r²SCAN predicts that monoclinic strontium aluminate has a formation energy per atom of -3.32 eV per atom. As measured, SrAl2O4 (P21) has a formation enthalpy of -2338.9 kJ/mol (298 K). Ziman's formula (on r2SCAN's electron-phonon coupling, with PBEsol's spin-orbit correction) gives Hf5Ga2C3 (hafnium gallium carbide) (R-3m, no. 166) a temperature coefficient of the phonon-limited resistivity at 300 K (r2SCAN, with any spin-orbit correction) of 0.373 % per K. r²SCAN gives Hf3Ti2Al3 (P63/mcm) an average volume per atom of 18.7 Å3/atom. HSE06 predicts that MgZn2Se3 (Cc) has a lattice thermal conductivity κ_a at 300 K (Boltzmann transport, HSE06 hybrid functional) of 11.94 W m⁻¹ K⁻¹, a b-axis lattice thermal conductivity at 300 K (HSE06, phonon BTE) of 10.69 W m⁻¹ K⁻¹, a BTE-predicted c-direction phonon thermal conductivity κ_ph at 300 K in HSE06 of 11.91 W m⁻¹ K⁻¹, a Λ_50 at 300 K (phonon BTE, HSE06) of 151.2 nm, a direction-averaged LTC in the isotopically pure limit at 300 K (phonon BTE at the HSE06 level) of 11.87 W m⁻¹ K⁻¹ and a Γ_4ph/Γ_total of heat-carrying modes (300 K, BTE, HSE06) of 13.6 %. In the lab, MgZn2Se3 (alloy, P63mc) shows a thermal conductivity of 2.287 W/(m K) (295 K, photopyroelectric calorimetry). G₀W₀@r2SCAN predicts that the Ca-Zn-Ga compound CaZnGa4 (P6/mmm, no. 191) has a G0W0 electron lifetime at 2 eV of 10.2 fs, an inelastic mean free path (IMFP) of 2 eV electrons from G₀W₀ of 9.5 nm, an inelastic mean free path (IMFP) of 5 eV electrons from G₀W₀ of 1.7 nm, a quasihole lifetime at 2 eV from one-shot GW of 8.1 fs and an inelastic mean free path (IMFP) of 2 eV holes from G₀W₀ of 7.5 nm. Boltzmann equation in r2SCAN predicts that chalcopyrite copper gallium telluride (temperature: 300) has a r2SCAN BTE lattice thermal conductivity at 300 K, averaged over x, y and z of 11.83 W m⁻¹ K⁻¹, a r2SCAN phonon thermal conductivity κ_ph in the direction of poorest heat conduction at 300 K of 11.8 W m⁻¹ K⁻¹, an anisotropy factor κ_lat(max)/κ_lat(min) at T = 300 K from the BTE with the r2SCAN meta-GGA of 1.00, a mean phonon Γ/ω at 300 K (r2SCAN BTE) of 1.01 % and a Wigner coherence term as a fraction of the total lattice thermal conductivity at 300 K (r2SCAN, Boltzmann transport) of 1.23 %. In experiments on it, the thermal conductivity is 5.5 W/(m K) (polycrystal, 97% dense, 300 K, absolute steady-state method). r²SCAN gives NbGe2 (P6222) a phonon-limited resistivity at 300 K along the most conductive direction (r2SCAN, with any spin-orbit correction) of 46.87 micro-ohm cm. r²SCAN predicts that the Hf-Mn-Pt compound Hf3MnPt12 (P4/mmm, no. 123) (remark: the magnetic order is undecided) has a magnetization M of 0.30 μB/atom.